Calculated properties

formula  space group  case  expt.  functional  result
AlB2-type VB2  P6/mmm  -  volume = 7.82 Å³/atom (diffraction)  DFT-PBE  cell volume per atom 7.8 Å3/atom
aluminum bismuth arsenide Al2BiAs  P-4m2  -  -  DFT-PBE  softest optical mode frequency at q = 0 (negative if unstable) 64.28 cm-1
Heusler Co2MnGa  -  -  saturation moment per atom = 1.012 μB (L21 full Heusler (Cu2MnAl type), magnetometry)  DFT-PBE  magnetic moment per atom 1.02 μB/atom
TaTi4C5  R-3m  -1.5% uniaxial strain along [0001]  -  GFN1-xTB (tight binding)  energy relative to the unstrained structure 2.525 meV/atom; σ (uniaxial, tension positive) -5.429 GPa